{"compound": "ZnGaON", "space_group": "Pmc21", "method": "r2SCAN meta-GGA", "ΔHf [eV per atom]": -1.1}
{"compound": "SrSiN2", "space_group": "P21/c", "method": "an optimally tuned hybrid (PBE-based)", "tuned fraction of short-range exact exchange [%]": 24.5, "spread of the WF selected for tuning [Å²]": 1.84}
{"compound": "Fe6CoAl", "space_group": "R-3m", "system": "elements: metals", "method": "r2SCAN meta-GGA", "minimum anti-site pair energy [eV]": -0.13}
{"compound": "Cs2TeO4", "space_group": "Pnma", "system": "(013) surface", "method": "r2SCAN+rVV10", "surface energy [J m-2]": 0.3}
{"compound": "ScIrAl5", "space_group": "P4/mmm", "method": "r2SCAN meta-GGA", "mean atomic volume [Å^3/atom]": 17}
{"compound": "Zr2SiAsPo2", "space_group": "P-4m2", "method": "r2SCAN meta-GGA", "shear modulus of elasticity [GPa]": 23, "E [GPa]": 58}
{"compound": "Mn2Fe21B6", "space_group": "Fm-3m", "method": "r2SCAN meta-GGA", "remark": "the magnetic order is undecided", "net magnetic moment μ [Bohr magnetons per atom]": 1.5}
{"compound": "BiZrO4", "space_group": "P-1", "method": "r2SCAN meta-GGA", "position of the hole polaron level relative to the valence band edge [eV]": 1.06, "self-trapping energy EST of a hole [eV]": 0.44}
{"compound": "GdNi2P2", "space_group": "I4/mmm", "method": "r2SCAN meta-GGA", "shear modulus of elasticity [GPa]": 91, "E [GPa]": 228}
{"compound": "Zn2SnO4", "space_group": "P4122", "method": "HSE06 hybrid DFT", "calculated energy band gap [eV]": 3.3}
{"compound": "Be8Cd8Ge16BiP31", "space_group": "P1", "system": "pH: 7", "method": "a Pourbaix diagram (r2SCAN, with tabulated energies of ions and oxides)", "Pourbaix decomposition energy at pH 7 and 1.23 V [eV per atom]": 6.58, "fraction of non-O, non-H atoms dissolved or released as gas at pH 7 and 1.23 V [%]": 78, "PBR based on oxygen-containing solid products (pH 7, 1.23 V)": 0.5}
{"compound": "layered perovskite Sr2MoO4", "space_group": "I4/mmm", "system": "(001) surface", "method": "r2SCAN meta-GGA", "surface energy [J m-2]": 0.9}
{"compound": "BiZr3O", "space_group": "Cmcm", "method": "r2SCAN meta-GGA", "volumetric mass density [g cm⁻³]": 8.77, "energy relative to competing phases [meV atom⁻¹]": 147, "atomization energy per atom [eV per atom]": 5.70, "N(EF) [per eV per atom]": 0.88}
{"compound": "AuCs4(110) surface", "space_group": "Cmmm", "method": "r2SCAN+rVV10", "work function [eV]": 2.2}
{"compound": "BiYCaSrO6(110) surface", "space_group": "P-1", "method": "r2SCAN meta-GGA", "surface energy [J m-2]": 1.2}
{"compound": "Sb4SiSe7", "space_group": "P-3m1", "system": "(10-11) surface", "method": "r2SCAN+rVV10", "remark": "perhaps lowered by a distortion", "surface energy [J m-2]": 0.3}